Simulation summary

Experiment gives CsInTe2 (C2/c) a volume of 42.56 Å³/atom (293 K, diffraction). When tetragonal CsInTe₂ (I4̄m2, no. 119) is calculated with GGA-PBEsol, the cell volume per atom is 39 Å³ per atom. We ran GGA-PBEsol on orthorhombic GeSn (Imm2, no. 44) (+3.38% shear deformation between [010] and [100]) (remark: without LO-TO splitting) and found that its highest phonon wavenumber at q = 0 (without LO–TO splitting) is 245 1/cm. We ran HSE on Mg2YNbO6 (R3) (on the lattice of Mg2ScNbO6) and found that its theoretical electronic band gap is 5.4 eV. We ran TM on cubic IrV (Pm3̄m, no. 221) and found that its electronic density of states near the Fermi level (within about 0.2 eV) is 1.191 states/eV per atom, its average v_F is 3.576 10⁵ m/s, its spin polarization ratio near the Fermi energy is 58.08 % and its largest local spin magnetic moment μ_spin is 1.232 μ_B. We ran SevenNet-0 (machine-learned potential) on HfAgGe (P-6m2) (remark: doubtful: it relaxed to a cell whose proportions differ from the given one's by over 8%) and found that its cell volume per atom is 18 Å³ per atom. We ran GGA-PBEsol on Cd2Sn2AsSb3 (C2) (+3% uniaxial strain along [100], other dimensions held) and found that its lowest zone-centre optic mode frequency (negative when imaginary) is 36.36 1/cm. When Sc2Mn2Ni3Rh (Fmmm) is calculated with r²SCAN, the net spin moment is 1.1 μB/atom. We ran HSE on cubic CuTaTiW (F4̄3m, no. 216) and found that its incompressibility is 196 GPa. When cubic InOSr₃ (Pm3̄m, no. 221) is calculated with HSE, the electronic density of states near the Fermi level (within about 0.2 eV) is 0.673 states/eV per atom. We ran PET-OMat-S (machine-learned potential) on La2AuGe (Amm2) and found that its cell volume per atom is 28 Å³ per atom. When rhombohedral Al₅Ga₂P₄Sb₃ (R3m, no. 160) is calculated with PET-OMat-S (machine-learned potential) (remark: without LO-TO splitting), the highest phonon wavenumber at q = 0 (without LO–TO splitting) is 429 1/cm. As measured, AlNbRu2 (Fm-3m) has a volume of 14.43 Å³/atom (diffraction). We ran LDA on cubic AlNbRu₂ (Fm3̄m, no. 225) and found that its cell volume per atom is 14 Å³ per atom. We ran r²SCAN on monoclinic AlAs₃GaIn₂P (Cm, no. 8) (-1% equibiaxial strain in (001)) and found that its cell volume per atom is 25 Å³ per atom. We ran HSE on cubic BaGe₂O₆Sr (Fm3̄m, no. 225) and found that its theoretical electronic band gap is 1.5 eV. When trigonal O₈SnSrV₂ (P3̄m1, no. 164) (-3% equibiaxial strain in (112̄0)) is calculated with GGA-PBEsol, the cell volume per atom is 15 Å³ per atom. When orthorhombic Ag₃RuSi₄Yb₂ (C222, no. 21) is calculated with r²SCAN-L, the cell volume per atom is 18 Å³ per atom. When PbLaNaSeTe2 (Cmcm) is calculated with GGA-PBEsol, the cell volume per atom is 30 Å³ per atom. When rhombohedral Cd₄MgS₂Se₃ (R3m, no. 160) is calculated with LDA, the cell volume per atom is 26 Å³ per atom. When NbSO (Pm) is calculated with rVV10, the electronic density of states near the Fermi level (within about 0.4 eV) is 0.482 states/eV per atom and the Γ-point frequency of the computational cell's topmost phonon branch is 535.1 1/cm. We ran HSE on monoclinic HfLa₂O₇Zr (Cm, no. 8) (under 5 GPa) and found that its theoretical lowest direct bandgap is 4.569 eV. When LiCu3TiTe4 (P-43m) is calculated with rSCAN (remark: doubtful: it includes the strain energy of another functional's geometry), the E_f is -0.5 eV per atom. When hexagonal potassium metagallate (KGaO₂) (P6₃/mmc, no. 194) (in the unit cell of KScO₂) is calculated with r²SCAN, the static k value is 20. When cubic OTi₄ (Pm3̄m, no. 221) (in the unit cell of Zr₄O) is calculated with GGA-PBEsol, the lowest zone-centre optic mode frequency (negative when imaginary) is 66.44 1/cm. We ran DSH on rhombohedral B₂FeO₆Sc (R3̄, no. 148) (remark: not the ground state) and found that its largest local spin magnetic moment μ_spin is 4.433 μ_B. We ran PET-OMat-S (machine-learned potential) on rhombohedral AgSbSi (R3m, no. 160) (remark: without LO-TO splitting) and found that its highest phonon wavenumber at q = 0 (without LO–TO splitting) is 394 1/cm. When hexagonal N₂OSnV₄ (P6̄m2, no. 187) (in the unit cell of Ti₄SnN₂O) is calculated with r²SCAN, the theoretical electronic band gap is 0.0 eV. When orthorhombic Au₂Nb₃Ta (Amm2, no. 38) is calculated with GGA-PBEsol (remark: without LO-TO splitting), the highest phonon wavenumber at q = 0 (without LO–TO splitting) is 246 1/cm. We ran HSE on monoclinic BiPSr₂Zn (P2₁/m, no. 11) and found that its theoretical electronic band gap is 0.8 eV. When Tl3InP2Bi2 (C2) is calculated with GGA-PBEsol, the E_f is 0.2 eV per atom. When orthorhombic AsB₄P₂Sb (Amm2, no. 38) is calculated with GGA-PBEsol, the incompressibility is 141 GPa. We ran r²SCAN+rVV10 on trigonal AsAuSn (P3m1, no. 156) and found that its cell volume per atom is 22 Å³ per atom. As measured, NiSi (Pnma) has a volume of 12.10 Å³/atom (diffraction). When MnP-type nickel monosilicide (Pnma, no. 62) is calculated with LDA, the cell volume per atom is 12 Å³ per atom.